First-principles data

Be₂Zn₃Se₄Te in R3m, No. 160, -1% (112̄0) biaxial strain | r2SCAN (remark: without LO-TO splitting) | highest Γ-point phonon frequency 547 1/cm
Ti4Cd3Hg in I4/mmm | MACE-MPA-0 (machine-learned potential) (remark: without LO-TO splitting) | highest Γ-point phonon frequency 215 1/cm
WRu2Ni in I4/mmm | HSE06 (remark: without LO-TO splitting) | highest Γ-point phonon frequency 234 1/cm
SrRh₂P₂ in P3₂21, No. 154 | r2SCAN (remark: without LO-TO splitting) | highest Γ-point phonon frequency 447 1/cm
Ti₅Al₂ in C2/m, No. 12, P = 12 GPa | r2SCAN (remark: without LO-TO splitting) | highest Γ-point phonon frequency 371 1/cm
Sc₂In₂Ga₃N₇ in R3m, No. 160 | PET-OMat-S (machine-learned potential) (remark: without LO-TO splitting) | highest Γ-point phonon frequency 638 1/cm
In₆NP₄As in R3, No. 146, -1% (0001) biaxial strain | PBEsol (remark: without LO-TO splitting) | highest Γ-point phonon frequency 466 1/cm
Ta₅Mo in Cmmm, No. 65 | HISS (remark: without LO-TO splitting) | highest Γ-point phonon frequency 214 1/cm
Mg₂ScSn in P4/mmm, No. 123, P = 4 GPa | r2SCAN (remark: without LO-TO splitting) | highest Γ-point phonon frequency 300 1/cm
Pd₉InSb₂ in P3̄m1, No. 164 | PBEsol (remark: without LO-TO splitting) | highest Γ-point phonon frequency 204 1/cm
HfTi₂Fe in Immm, No. 71 | PBEsol (remark: without LO-TO splitting) | highest Γ-point phonon frequency 267 1/cm
ZrRuPdGa in I-4m2 | HSE06 (remark: without LO-TO splitting) | highest Γ-point phonon frequency 223 1/cm
beta-molybdenum monoboride, +3.6% (100) biaxial strain | r2SCAN (remark: without LO-TO splitting) | highest Γ-point phonon frequency 610 1/cm
Tl₃H₂Br in Immm, No. 71, P = 1.5 GPa | HSE06 (remark: without LO-TO splitting) | highest Γ-point phonon frequency 684 1/cm
manganese ditelluride in P3̄m1, No. 164, constrained to the VTe₂ lattice | r²SCAN+rVV10 (remark: without LO-TO splitting) | highest Γ-point phonon frequency 247 1/cm; vs measured: unstrained MnTe2 (Pa-3): highest zone-centre phonon = 183 cm⁻¹ (single crystal, polarised Raman scattering)
MgWRu₂ in P4/mmm, No. 123 | PET-OMat-S (machine-learned potential) (remark: without LO-TO splitting) | highest Γ-point phonon frequency 328 1/cm
cesium dichloroiodide in P6₃/mmc, No. 194 | r2SCAN (remark: without LO-TO splitting) | highest Γ-point phonon frequency 276 1/cm
Nb₅Mo₃ in P4/mmm, No. 123, -1% (100) biaxial strain | PBEsol (remark: without LO-TO splitting) | highest Γ-point phonon frequency 259 1/cm
HfSnO₄ in Pmn2₁, No. 31 | PET-OMAD-S (machine-learned potential) (remark: without LO-TO splitting) | highest Γ-point phonon frequency 666 1/cm
ordered Sn₀.₃₇₅Ge₀.₂₅Si₀.₃₇₅ in P3m1, No. 156, P = 1 GPa | PBEsol (remark: without LO-TO splitting) | highest Γ-point phonon frequency 370 1/cm
Cu₆SnWSe₄S₄ in Imm2, No. 44, +1.6% (010) biaxial strain | PET-OMat-S (machine-learned potential) (remark: without LO-TO splitting) | highest Γ-point phonon frequency 406 1/cm
Nb₂W₂CN in I4̄m2, No. 119 | SevenNet-l3i5 (machine-learned potential) (remark: without LO-TO splitting) | highest Γ-point phonon frequency 599 1/cm
AgBiSBr₂ in Cmcm, No. 63 | PET-OMAD-S (machine-learned potential) (remark: without LO-TO splitting) | highest Γ-point phonon frequency 277 1/cm
MgNi2Ga in P4/mmm, on the lattice of MgPd2Ga | HISS (remark: doubtful: it relaxed to a cell whose proportions differ from the given one's by over 8%; without LO-TO splitting) | highest Γ-point phonon frequency 269 1/cm
MgHg₂Zn₂Se₅ in I4̄m2, No. 119 | r2SCAN (remark: without LO-TO splitting) | highest Γ-point phonon frequency 316 1/cm
CsKLi₂Te₂ in P4mm, No. 99 | PBEsol (remark: without LO-TO splitting) | highest Γ-point phonon frequency 322 1/cm
La2PtGe3 in Imm2 | r2SCAN (remark: without LO-TO splitting) | highest Γ-point phonon frequency 238 1/cm
InGa2Al2Sb5 in I-4m2 | PBEsol (remark: without LO-TO splitting) | highest Γ-point phonon frequency 326 1/cm
Sn₃S₃Se₂Te in P3m1, No. 156 | rVV10 (remark: without LO-TO splitting) | highest Γ-point phonon frequency 298 1/cm
Pt₄NbW₃ in I4/mmm, No. 139 | HSE06 (remark: without LO-TO splitting) | highest Γ-point phonon frequency 212 1/cm
Ca3S2Te in P-3m1, -1.5% biaxial strain in the (0001) plane | r2SCAN (remark: without LO-TO splitting) | highest Γ-point phonon frequency 303 1/cm
KMgCuSe₂ in P2/c, No. 13, P = 4 GPa | PBEsol (remark: without LO-TO splitting) | highest Γ-point phonon frequency 382 1/cm